First-principles data

With r2SCAN meta-GGA, we obtain for the La-Pd compound LaPd5 (space group P6/mmm) an average volume per atom of 18.4 Å3/atom. Measurements on LaPd5 (P6/mmm) find a volume of 17.97 Å³/atom (diffraction).
Calculations on Ba2Sr2Mo3O10 (space group I4/mmm) with r²SCAN+rVV10 yield a maximum on-site magnetic moment of 0.86 μB, a magnetisation μ0M of 0.00 T and an absolute value of the spin polarization at EF of 0.0 %.